[HSE12s] Al3As2N (Cmc21): theoretical energy gap = 2.25 eV
[DFT (PBEsol)] ordered Fe3Sn0.5Ge0.5 (P4/mmm): bulk elastic modulus = 195 GPa
[DFT (PBEsol)] Li6PO5I (F-43m): effective mass of electrons = 0.50 mₑ
[hybrid DFT (HSE06)] ZrRhSb (F-43m): theoretical energy gap = 1.56 eV
[PET-MAD-S 1.6 (machine-learned potential)] Si3Ge2Sn (I-4m2), -1.2% uniaxial strain along [001] (remark: without LO-TO splitting): ω_max(Γ) = 462 cm-1
[PET-MAD-S 1.6 (machine-learned potential)] Pb4SeS2Te (C2/m): formation enthalpy = -0.63 eV/atom
[DFT (PBEsol)] α-GeTe, at 1 GPa: cell volume per atom = 25.6 Å³ per atom; vs expt.: GeTe (Fm-3m) at ambient pressure: volume = 27.16 Å³/atom (diffraction)
[PET-OMAD-S (machine-learned potential)] Zr2PtPdSi2 (P-6m2) (remark: without LO-TO splitting): ω_max(Γ) = 381 cm-1
[DFT (r2SCAN)] ordered Hf0.5Zr0.5N (P63/mmc): electronic DOS in a window of about ±0.2 eV centered on the Fermi energy = 0.071 states/eV per atom
[DFT (LDA)] Mg2In3GaO8 (R-3m): mean high-frequency relative permittivity = 3.925, directionally averaged long-wavelength refractive index = 1.981, birefringence Δn (n_e − n_o) = 0.004
[DFT (LDA)] MgZr3 (Pmmn): electronic DOS in a window of about ±0.2 eV centered on the Fermi energy = 0.988 states/eV per atom
[DFT (LDA)] Sr2TlInBr5Cl (P1) (remark: doubtful: it includes the strain energy of another functional's geometry): formation enthalpy = -1.79 eV/atom